Computed values

At the PET-OMAD-S+D3(BJ) (machine-learned potential) level, AlCuInLiS4 in I-4, #82 shows a volume of 19.3 Å³/atom.
At the PBEsol level, Ag2GeHgTe4 in I-4, #82 (+0.75% biaxial strain in the (001) plane) shows an energy relative to the unstrained cell of 0.394 meV/atom and a mean in-plane stress, positive in tension of 0.279 GPa.
According to HSE06, CdPbGeO4 in Pmc21 (-0.8% biaxial strain in the (100) plane) has an energy relative to the unstrained cell of 0.824 meV/atom and a mean in-plane stress, positive in tension of -1.128 GPa.
According to PET-MAD-S 1.6 (machine-learned potential), BaFSe2Y in P4/mmm, #123 has a volume of 27.4 Å³/atom.
At the PBEsol level, beta-HgS in F-43m, #216 (+1% biaxial strain in the (001) plane) (remark: without LO-TO splitting) shows a highest zone-center phonon of 172 cm-1. Experiment gives HgS (F-43m) a highest zone-centre phonon of 177 cm⁻¹ (film, optical spectra).
At the PBEsol level, FePt2Rh intermetallic in I-4m2, #119 (at 4 GPa) shows a volume of 13.7 Å³/atom.
At the r2SCAN level, Ag2Zn4AlSi in P-6m2 shows a density of states within about 0.2 eV of the Fermi level of 0.281 states/eV per atom.
At the PBEsol level, PbSb2O6-type O6Sb2Sr in P-31m, #162 shows a formation energy of -1.95 eV/atom.
At the mTASK level, S2Se4SnTi2 in C2, #5 shows a theoretical smallest direct gap of 0.916 eV.
According to PET-OMat-S (machine-learned potential), AgBHg2S4 in I-4, #82 (on the lattice of AgHg2BSe4) (remark: without LO-TO splitting) has a highest zone-center phonon of 483 cm-1.
At the SevenNet-l3i5 (machine-learned potential) level, NiAl2 intermetallic in Cmmm, #65 shows a lowest optical phonon at the zone centre (negative if imaginary) of 71.37 cm⁻¹.
According to PBEsol, copper indium telluride (CuInTe2) in Cm, #8 has a lattice constant a of 7.524 Å, a lattice constant b of 4.356 Å, a lattice constant c of 7.615 Å, a density of 6.114 g/cm³, a mean distance to the nearest neighbour of 2.618 Å and a mean distance from In to its 4 nearest neighbours of 2.828 Å. When CuInTe2 (chalcopyrite, I-42d) is measured, the density is 6.1 g/cm³.
According to r2SCAN+SOC, omega-Nb in P6/mmm, #191 has a theoretical band gap of 0.00 eV. Experimentally, Nb (phase not stated) has a band gap of 0 eV (a metal, no gap).
At the PET-OMat-S (machine-learned potential) level, Ni4MnCu3 intermetallic in Fmm2, #42 shows a bulk modulus of 135 GPa.
At the PBEsol+D3 level, magnesium gallium selenide (MgGa2Se4) in P-42m, #111 shows a volume of 24.4 Å³/atom.
According to r2SCAN, Nb2MnVPt4 intermetallic in Cmmm, #65 has a density of states within about 0.2 eV of the Fermi level of 0.704 states/eV per atom, a spin polarisation near the Fermi level of -13.70 % and a largest spin moment on one atom of 3.648 μB.